We ran DFT-PBEsol on Ir$_3$Zn (P-6m2) (in the Co$_3$Zn lattice) and found that its density of states within about 0.2 eV of the Fermi level is 0.633 states/eV per atom and its mean Fermi velocity is 5.734 10⁵ m/s.
We ran PET-OMAD-S (machine-learned potential) on Ag$_2$ScGaSSe$_3$ (P1) and found that its volume is 24.5 Å³/atom.
When TaWMoC$_3$ (R3) is calculated with DFT (r2SCAN), the resistivity from phonons at 300 K (in the basal plane) is 20.27 μΩ cm, the resistivity from phonons at 300 K (along c) is 29.00 μΩ cm, the electron-phonon coupling constant λ is 0.502 and the electrons' mean free path at 300 K is 5.560 nm.
When SrAl$_2$P$_2$ (P6$_3$/mmc) (in the SrAl$_2$As$_2$ lattice) is calculated with r2SCAN0, the computed smallest direct gap is 2.400 eV.
When Al$_2$PBi (I-42d) is calculated with PET-OMat-S (machine-learned potential) (remark: without LO-TO splitting), the highest zone-center phonon frequency is 399 cm-1.
We ran DFT (LDA) on Hf$_3$Zr$_2$TiSn$_2$ (Fmmm) and found that its density of states within about 0.4 eV of the Fermi level is 1.155 states/eV per atom and its energy of mixing from Zr5TiSn2 and Hf5TiSn2 in the I4/mmm structure is 1.472 meV/atom.
When ordered Ti$_{0.75}$Hf$_{0.25}$ (Amm2) (in the Ti$_3$Nb lattice) is calculated with OFR2, the density of states within about 0.2 eV of the Fermi level is 1.148 states/eV per atom and the mean Fermi velocity is 2.595 10⁵ m/s.
When scheelite-type calcium molybdate (I4$_1$/a) (under uniaxial strain of -1% in the [001] direction) is calculated with DD-r2SCANH, the computed smallest direct gap is 6.074 eV. Experimentally, unstrained CaMoO4 (tetragonal scheelite, I41/a) has a band gap of 3.79 eV (powder, UV-vis diffuse reflectance).
We ran DFT-PBEsol on ordered Ta$_{0.5}$Nb$_{1.5}$Ni (Fmm2) and found that its volume is 15.2 Å³/atom.
We ran PET-OMat-S (machine-learned potential) on AgNiP (I4/mmm) and found that its volume is 14.5 Å³/atom.
We ran hybrid DFT (HSE06) on orthorhombic zinc germanium nitride (Pna2$_1$) (under uniaxial strain of +2% in the [100] direction) and found that its computed smallest direct gap is 3.203 eV. In experiments on unstrained ZnGeN2 (Pna21), the band gap is 3.3 eV (approximate value).
When ordered Cd$_{0.25}$Zn$_{0.75}$Se (R3m) (+2.4% equibiaxial strain in (11-20)) is calculated with r2SCAN+D3(BJ), the computed band gap is 1.14 eV. As measured, Cd0.25Zn0.75Se (alloy, F-43m) has a band gap of 2.46 eV (film, 15 K, photoluminescence).
We ran r2SCAN+D3(BJ)-ATM on Cd2SnSiAs4 (I-4) and found that its volume is 25.8 Å³/atom.
When Zn$_7$S$_6$Se (R3m) is calculated with DFT-PBEsol, the elastic Debye temperature is 341.6 K.
We ran PET-OMAD-S (machine-learned potential) on TlInBr$_2$Cl (P1) and found that its bulk modulus is 18 GPa.
When stannite CuZn$_2$InS$_4$ (under uniaxial strain of +1.6% in the [110] direction) is calculated with DFT-PBEsol, the energy relative to the unstrained cell is 1.304 meV/atom and the uniaxial stress, positive in tension is 1.311 GPa.